DFT results

* 2H-SnS2 (P-3m1), at 300 K: r2SCAN+rVV10 lattice heat conductivity 11 W/m-K, lattice thermal conductivity κl in the absence of isotopic disorder 12 W/m-K, lattice thermal conductivity including grain-boundary scattering (100 nm grains) 6.5 W/m-K, phononic thermal diffusivity 7.0 mm²/s, heat capacity at constant volume (Cv) 1.63 MJ/(m³ K), heat-capacity-weighted relative anharmonic linewidth (% of phonon frequency) 1.9 [experimental value: SnS2 (P-3m1): thermal conductivity = 3.45 W/(m K) (nanostructure, 16 nm, in the basal plane, 295 K, microfabricated thermoelectric measurement platform)]